{"compound": "trigonal CdZn₅SSe₅", "space_group": "P3m1, no. 156", "system": "-1.6% uniaxial deformation along [112̄0]", "method": "DFT-r2SCAN", "mean atomic volume [Å3/atom]": 23.0}
{"compound": "orthorhombic HfSiC₂", "space_group": "Pmm2, no. 25", "method": "rev-vdW-DF2", "mean atomic volume [Å3/atom]": 12.4}
{"compound": "CaTiF6", "space_group": "R-3m", "method": "PET-MAD-S 1.6 (machine-learned potential)", "mean atomic volume [Å3/atom]": 12.0}
{"compound": "tetragonal ThCr₂Ge₂", "space_group": "I4/mmm, no. 139", "system": "P = 5 GPa", "method": "MACE-MPA-0 (machine-learned potential)", "mean atomic volume [Å3/atom]": 17.6}
{"compound": "orthorhombic Ta₂Nb₂Ru₅", "space_group": "Immm, no. 71", "method": "HSE12", "mean atomic volume [Å3/atom]": 15.3}
{"compound": "monoclinic Mo₂Ru₇Co₃", "space_group": "Pm, no. 6", "method": "SevenNet-0 (machine-learned potential)", "mean atomic volume [Å3/atom]": 13.5}
{"compound": "Ca3Y3As2PS3", "space_group": "Cm", "method": "r²SCAN+D3(BJ)", "mean atomic volume [Å3/atom]": 23.5}
{"compound": "monoclinic ordered NiZr₀.₅Ti₀.₅", "space_group": "C2/m, no. 12", "system": "P = 2.5 GPa", "method": "EAM (force field)", "remark": "doubtful: it relaxed to a cell whose proportions differ from the given one's by over 8%", "mean atomic volume [Å3/atom]": 14.7}
{"compound": "monoclinic C₆HBr₂N₃O₆", "space_group": "C2, no. 5", "system": "P = 4.5 GPa", "measured": "C6HBr2N3O6 (C2) at ambient pressure: volume 14.61 Å³/atom (296 K, diffraction)", "method": "PET-MAD-S 1.6+D3(BJ) (machine-learned potential)", "mean atomic volume [Å3/atom]": 11.7}
{"compound": "cubic Mg₃Cu₃Bi₄", "space_group": "P4̄3m, no. 215", "method": "DFT-r2SCAN", "mean atomic volume [Å3/atom]": 26.4}
{"compound": "Pb4Zn2Se5Te", "space_group": "P3m1", "method": "BEEF-vdW", "mean atomic volume [Å3/atom]": 35.3}
{"compound": "Cu3ClI2", "space_group": "Imm2", "method": "DFT-r2SCAN", "mean atomic volume [Å3/atom]": 24.5}
{"compound": "orthorhombic Ru₃CoAl₄", "space_group": "Cmmm, no. 65", "method": "PET-OMat-S (machine-learned potential)", "mean atomic volume [Å3/atom]": 13.1}
{"compound": "monoclinic Ag₂SbGaSe₄", "space_group": "C2, no. 5", "method": "SevenNet-l3i5 (machine-learned potential)", "mean atomic volume [Å3/atom]": 28.7}
{"compound": "trigonal In₆P₂AsSb₃", "space_group": "P3m1, no. 156", "method": "DFT-r2SCAN", "mean atomic volume [Å3/atom]": 30.8}
{"compound": "triclinic AgGaP₂SeS₅", "space_group": "P1, no. 1", "method": "PET-MAD-S 1.6+D3(BJ) (machine-learned potential)", "mean atomic volume [Å3/atom]": 20.9}
{"compound": "tetragonal MgZnGeSiAs₄", "space_group": "I4̄, no. 82", "system": "-1.2% uniaxial deformation along [110]", "method": "MACE-MPA-0 (machine-learned potential)", "mean atomic volume [Å3/atom]": 23.8}
{"compound": "rhombohedral InGa₆N₄As₃", "space_group": "R3m, no. 160", "method": "DFT-HSE06", "mean atomic volume [Å3/atom]": 16.5}
{"compound": "rhombohedral Zr₃MoC₄", "space_group": "R3̄m, no. 166", "method": "HSE03", "mean atomic volume [Å3/atom]": 12.1}
{"compound": "face-centered cubic argon", "method": "PET-OMat-S+D3(BJ) (machine-learned potential)", "mean atomic volume [Å3/atom]": 39.2}
{"compound": "Rh2CoSe6", "space_group": "C2/m", "method": "DFT-PBEsol", "mean atomic volume [Å3/atom]": 18.0}
{"compound": "rhombohedral KInCl₃", "space_group": "R3, no. 146", "method": "DFT-r2SCAN", "mean atomic volume [Å3/atom]": 31.7}
{"compound": "rhombohedral AgRbSn₂O₃", "space_group": "R3̄m, no. 166", "method": "MACE-MPA-0 (machine-learned potential)", "mean atomic volume [Å3/atom]": 21.6}
{"compound": "anti-CdI2-type ditantalum carbide", "system": "-1.5% isotropic strain within the (101̄0) plane", "measured": "unstrained Ta2C (P-3m1): volume 13.77 Å³/atom (293 K, diffraction)", "method": "DFT-PBEsol", "mean atomic volume [Å3/atom]": 13.4}
{"compound": "Al9Y3N2", "space_group": "P-3m1", "method": "DFT-PBEsol", "mean atomic volume [Å3/atom]": 18.2}
{"compound": "monoclinic TiNi₃", "space_group": "P2₁/m, no. 11", "measured": "TiNi3 (P63/mmc): volume 11.67 Å³/atom (diffraction)", "method": "DFT-r2SCAN", "mean atomic volume [Å3/atom]": 11.5}
{"compound": "triclinic C₅H₉I₄Hg₂NO₂", "space_group": "P1, no. 1", "method": "r²SCAN+D3(BJ)", "mean atomic volume [Å3/atom]": 17.1}
{"compound": "rhombohedral Na₂LiAu₃C₆", "space_group": "R32, no. 155", "method": "DFT-r2SCAN", "mean atomic volume [Å3/atom]": 19.2}
{"compound": "hexagonal Sc₃YN₂", "space_group": "P6₃/mmc, no. 194", "system": "P = 2 GPa", "method": "DFT-r2SCAN", "mean atomic volume [Å3/atom]": 16.6}
{"compound": "brannerite-type zinc metavanadate", "measured": "ZnV2O6 (C2): volume 11.07 Å³/atom (diffraction)", "method": "DFT-PBEsol", "mean atomic volume [Å3/atom]": 10.9}
{"compound": "Sr2Pt4SnGeSi2", "space_group": "P-4m2", "system": "at 16 GPa", "method": "PET-MAD-S 1.6 (machine-learned potential)", "mean atomic volume [Å3/atom]": 17.6}
{"compound": "tetragonal TiMo₅Ge₂", "space_group": "P4̄m2, no. 115", "system": "P = 12 GPa", "method": "DFT-PBEsol", "mean atomic volume [Å3/atom]": 14.1}